Calculations on cubic Mg2Si with PBEsol yield a cell parameter a of 6.326 Å, a crystallographic density D_x of 2.013 g/cm³ and a mean nearest-neighbour distance of 2.739 Å. Experimentally, Mg2Si (Fm-3m) has a = 6.338 Å (300 K) and a density of 2 g/cm³ (antifluorite).

Calculations on a sheet of SnMoS4 (+2% biaxial strain in its plane) with CHGNet 0.3.0 (machine-learned potential) yield an energy relative to the unstrained structure of 6.157 meV per atom and a mean normal membrane stress (tension positive) of 1.477 N/m.

With LDA, we obtain for Ru2B3 [P63/mmc, hexagonal] (remark: doubtful: it includes the strain energy of another functional's geometry) an E_form of -0.3 eV atom⁻¹.

Calculations on A15 Mo3Ga (under biaxial strain of +2% in the (001) plane) with PBE yield an average DOS within approximately ±0.2 eV of the Fermi level of 0.490 states/eV per atom, an energy relative to the unstrained structure of 16.54 meV per atom and a mean biaxial stress (tension positive) of 8.702 GPa.

Calculations on GeSi4C4Sn [Imm2] with PBEsol yield a volume of 13 Å³/atom.

With HSE06@PBE, we obtain for LuTaO4 [P-4m2, tetragonal] (at 4.5 GPa) a calculated band gap of 4.5 eV.

Calculations on Ru5Pt [P-6m2, hexagonal] (under biaxial strain of +1.5% in the (0001) plane) with PBE yield a lattice strain Δd/d_0 of the (0001) planes of -0.931 %.

With HSE06@PBE, we obtain for MoSeTe [P-6m2] (-2% biaxial strain in the (0001) plane) a calculated band gap of 0.9 eV.

With PBE, we obtain for B2 RuV [Pm-3m, cubic] an elastic constant C44 of 102.1 GPa, an isotropic Poisson ratio (VRH) of 0.354, a longitudinal wave velocity of the polycrystalline aggregate of 6.215 km/s, a v_t (polycrystal) of 2.956 km/s and a Θ_D (elastic) of 415.3 K.

With LDA, we obtain for TiF2Br2 [Cmmm] (-2% biaxial strain in the (010) plane) an energy relative to the unstrained structure of 11.06 meV per atom and a mean biaxial stress (tension positive) of -4.093 GPa.

With HSE06@PBE, we obtain for Al2AsSb [R3m, rhombohedral] ((0001) biaxial strain, ε_∥ = +1.6%, ε_⊥ = 0) a calculated minimum direct energy gap of 0.820 eV.

Calculations on LaYAl2O6 [P-3m1] with LDA (remark: doubtful: it includes the strain energy of another functional's geometry) yield an E_form of -3.5 eV atom⁻¹.

With PBEsol, we obtain for Ba2ScGaO4F2 [I4/mmm, tetragonal] a calculated minimum direct energy gap of 3.471 eV.

Calculations on InAl3O6 [R3, rhombohedral] with r2SCAN yield a cell parameter a of 4.952 Å, a unit-cell edge length c of 13.31 Å, a crystallographic density D_x of 5.142 g/cm³ and a mean nearest-neighbour distance of 1.893 Å.

With HSE06@PBE, we obtain for LuAlN2 [I41/amd, tetragonal] a calculated minimum direct energy gap of 2.385 eV.

Calculations on BiSb3Se6 [R3m, rhombohedral] with LDA yield an E_form of -0.3 eV atom⁻¹.

With PBEsol, we obtain for ZrN2 [Fm-3m] (at 6 GPa) a volume of 11 Å³/atom.

Calculations on AgAlS2 [P3m1, trigonal] (-1% uniaxial strain parallel to [1-100]) with PBEsol yield an average lateral strain of 0.256 %.

Calculations on Ti2Pt2SiGe [P-4m2, tetragonal] (-3.6% uniaxial strain parallel to [100]) with r2SCAN yield an energy relative to the unstrained structure of 13.70 meV per atom and a uniaxial stress (tension positive) of -6.847 GPa.

With vdW-DF-cx, we obtain for HfTaMoC3 [C2/c, monoclinic] a volume of 11 Å³/atom.

With PBEsol, we obtain for GeSi5 [C2/m, monoclinic] (+1% uniaxial strain parallel to [010]) a cell parameter a of 20.06 Å, a lattice constant b of 3.917 Å, a unit-cell edge length c of 6.685 Å, a crystallographic density D_x of 2.853 g/cm³, a mean nearest-neighbour distance of 2.360 Å and a shortest Si–X distance (X in the first shell) of 2.346 Å.

Calculations on Cd2V2O7 [C2/m] (-1.2% biaxial strain in the (001) plane) with HSE06 yield a calculated minimum direct energy gap of 4.099 eV.

With PBEsol, we obtain for Na6PBi [P-6m2, hexagonal] (under biaxial strain of +1.5% in the (0001) plane) a calculated band gap of 0.0 eV.

Calculations on TaHf2C2Si [P3m1, trigonal] with LDA yield an average DOS within approximately ±0.4 eV of the Fermi level of 0.319 states/eV per atom.

Calculations on HfZrTiO6 [P3m1, trigonal] with r2SCAN yield a hole effective mass (harmonic mean over directions) of 0.712 m0.

With AM05, we obtain for CuIn2 [Fm-3m, cubic] (remark: without LO-TO splitting) a highest Γ-point phonon frequency of 169 cm^-1.

Calculations on KBiTi2O6 [Fm-3m, cubic] (at 6 GPa) with HSE06+D3(BJ)-ATM yield a calculated minimum direct energy gap of 3.394 eV. In experiments on K0.5Bi0.5TiO3 (alloy, P4mm) at ambient pressure, the optical gap is 3.01 eV (ceramic, direct-gap Tauc plot, UV-visible Tauc plot).

Calculations on MgGe2Sn3O6 [P4mm, tetragonal] with rev-vdW-DF2 yield a hole effective mass (harmonic mean over directions) of 1.405 m0.

Calculations on TaVSe5 [Pm] (on the lattice of TaNbSe5) with PBE yield a net magnetization of 0.3 μ_B/atom.

With HSE06@PBE, we obtain for HfSnS3O [Cm, monoclinic] (+3.6% [010] uniaxial strain, lateral dimensions fixed) a calculated minimum direct energy gap of 1.464 eV.

Calculations on 1T-SnS2 with PBE+D3(BJ) (remark: without LO-TO splitting) yield a highest Γ-point phonon frequency of 331 cm^-1. When it is measured, the highest zone-centre phonon is 339 cm⁻¹ (single crystal, room-temperature far-infrared reflectivity).

Calculations on Fe3CoPdNi [Cm, monoclinic] (+1.2% uniaxial strain parallel to [001]) with EAM (force field) yield an energy relative to the unstrained structure of 0.414 meV per atom and a uniaxial stress (tension positive) of 0.841 GPa.